beryllium-doped GaP containing 40 mol% AlP, with a dopant concentration of 10^19.3 cm⁻³, after growth in 10^−1 bar of hydrogen at 720 °C and anion share 0.5 followed by annealing at 550 °C; VASP (PBEsol with hybrid band edges); log10 of the hole concentration in cm⁻³: 17.42; log10 of the compensating charge concentration in cm⁻³: 18.83; supersaturation in energy terms: 0.00299 eV
CH3|Ge2Si4|H at +1.5% strain with 8×10¹² holes per cm²; VASP (PBE, rigid bands); Stark shift of the band gap: 183 meV; capacitance-equivalent thickness t_CET: 1.86 nm
surface with Cl-Si-O-Si-F dimer units; DFT-PBE; steric and strain contribution to the energy: 0.10 eV per dimer; IP: 5.95 eV
BeGa2Se4 [P-42m]; HSE06+D3; net spin moment: 0.00 μ_B/atom
indium in silver at −0.5 GPa and 445 °C; DFT-PBEsol (remark: positive pressure is hydrostatic tension); Eb(solute–vacancy): 0.0969 eV; solute–vacancy exchange barrier: 0.490 eV
NC–Si–NH–Si(NH)(O)–F dimers at +1% strain; DFT-PBE; steric and strain contribution to the energy: 0.90 eV per dimer; IP: 6.15 eV
wurtzite ZnO [P63mc]; DFT-r2SCAN; atomic volume: 11.8 Å^3/atom; vs experiment: volume 11.90 Å³/atom (293 K, diffraction)
Cl4F2SnTl2 [C2/m]; r²SCAN+rVV10, averaged at 300 K; average hole effective mass: 0.86 m_0
thorium tungstate(101) surface [I4/m], against: GaAs; r²SCAN+rVV10; ionisation energy I at the semilocal level: 9.16 eV; E_vac − E_CBM (semilocal DFT): 4.72 eV
DyRuSi [P4/nmm]; DFT-r2SCAN (remark: 4f moments left out); net spin moment: 0.00 μ_B/atom
CuGaS2 containing 10^18.5 Be atoms/cm³, grown at 500 °C, anion richness 1 (0 = anion-poor, 1 = anion-rich) and copper share 1; VASP (PBEsol); log10 of the hole concentration in cm⁻³: 20.42; log10 of the compensating charge concentration in cm⁻³: 15.74; supersaturation in energy terms: -0.263 eV
LiGdO2 [Pnma]; DFT-r2SCAN; net spin moment: 0.00 μ_B/atom